Simulation summary

Crystal	Symmetry	Case	Theory	Remark	Mean atomic volume [Å³/atom]	lab value
KNa2BiBr6	R3	-	DFT-PBEsol	-	33.3	-
AlAs (aluminium arsenide)	P4_2/mnm	-1.2% uniaxial strain along [110]	DFT (LDA)	-	23.5	unstrained AlAs (F-43m): volume 22.67 Å³/atom (diffraction)
ZrSn3Te8	P2/m	-	DFT (LDA)	-	30.1	-
Au2CdSiSe2Te2	C2	-	PET-OMAD-S+D3(BJ) (machine-learned potential)	-	24.7	-
In2B2N3As	Pmm2	-	DFT (LDA)	-	12.9	-
PdPtS2	I4122	-	DFT-r2SCAN	-	18.8	-
Cu2InGaTe4	I-4	-	DFT (LDA)	-	28.0	-
ScAlSn	I4/mmm	-	PET-OMat-S (machine-learned potential)	-	21.3	-
CdMg2Cu2	I4/mmm	-	DFT-HSE06	-	18.9	-
CsNaY2Se4	P-6m2	-	r²SCANh	-	29.1	-
B19 TiPd	-	+2.4% biaxial strain in the (100) plane	HSE12	-	15.7	unstrained TiPd (Pm-3m): volume 16.08 Å³/atom (diffraction)
Mg3CdTe4	P-43m	-	BLYP	-	36.5	-
CoCuPt8	Cmmm	-	DFT-HSE06	doubtful	14.7	-
La5AgS8	F-43m	-	DFT-PBEsol	-	29.1	-
zircon scandium orthovanadate	-	-	DFT (LDA)	-	11.2	volume 11.72 Å³/atom (diffraction)
NaScCu2Cl6	R-3	-	DFT-HSE06	-	23.7	-
BeZnSe2	R-3m	-	SG4	-	16.2	-
NbC (columbium carbide)	P-62m	-	HSE12	-	11.9	NbC (Fm-3m): volume 11.16 Å³/atom (diffraction)
WIn2SbO8	Cmmm	-	DFT-r2SCAN	-	12.3	-
Sb2STeSe	P2/m	-	DFT (LDA)	-	26.7	-
Na2BaP2	I4/mmm	-	PET-MAD-S 1.6 (machine-learned potential)	-	24.7	-
SrSb2SnO6	R3	at 4 GPa	WC	-	14.5	-
InGaAlSbP4	Pm	-	DFT-r2SCAN	-	23.3	-
SnGe3STe3	Pm	-	MACE-MPA-0 (machine-learned potential)	-	28.1	-